formula; space group; system; theory; remark; net moment [μB per atom]; experimental value
SrEuAg₂Cu₂Ge₄; C222; -; DFT-PBEsol; -; 0.67; -
Ti2O3; Ia-3; -; PBEsol+SOC; -; 0.34; -
BaIrF₆; R3̄m; +1.5% axial strain in the [112̄0] direction; DFT-r2SCAN; -; 0.12; -
Ag2FeCuP2O8; P-4; -; optPBE-vdW; -; 0.31; -
EuMnAlIn2; P4/mmm; -; DFT-r2SCAN; -; 1.80; -
La₂CoO₄; Cmce; spins antiparallel between neighbouring (001) planes; DFT-r2SCAN; -; 0.00; -
Fe₅Ge₂; Ibam; -; DFT-r2SCAN; doubtful: it relaxed to a cell whose proportions differ from the given one's by over 8%; 1.84; -
MgCr₅S₈; F4̄3m; -; HSEsol; -; 1.14; -
Ta₄CrFe₃; I4/mmm; -; DFT-PBEsol; -; 0.21; -
CoPt₆Fe₅; Cmmm; P = 10 GPa; DFT-PBEsol; -; 1.51; -
Cs2LiFeCl6; Fm-3m; -; DD-RSH-CAM; not the ground state; 0.50; -
Mn₂Fe₅Pt₃; P2/m; lattice fixed to that of Mn₂Fe₅Ni₃; DFT-r2SCAN; doubtful; 0.88; -
MnFeZn₄; Immm; strained +3.38% in shear between [100] and [001]; vdW-DF-cx; -; 0.85; -
orthorhombic LaMnO₃; -; -; DFT-PBEsol; -; 0.76; -
CoPd₅Ni₆; Pmm2; -; DFT-r2SCAN; -; 0.68; -
GdPd2Si2; I4/mmm; -3% uniaxial strain along [001]; DFT-HSE06; -; 1.41; -
TaCo₆Ti₅; Cmmm; -; DFT-r2SCAN; -; 0.54; -
cubic NiO; -; -0.8% equibiaxial strain in (001); DFT (LDA); not the ground state; 0.00; -
MoAu₄; C2/m; +1% equibiaxial strain in (010); DFT-r2SCAN; -; 0.00; -
CsRb₂RhO₄; I4̄m2; -2% axial strain in the [001] direction; DFT-PBEsol; -; 0.25; -
PuCo₂Si₂; Fmmm; -; DFT-HSE06; -; 0.00; -
CoAg7; Fm-3m; -; DFT-PBEsol; not the ground state; 0.19; -
inverse Heusler Mn2CoGe; F-43m; -0.75% biaxial strain in the (001) plane; DFT-PBEsol; doubtful; 0.75; unstrained Mn2CoGe (F-43m): saturation moment per atom 0.7475 μB (polycrystal, 5 K, SQUID)
MnReB₈; P2/m; lattice fixed to that of MnFeB₈; HSEsol; -; 0.06; -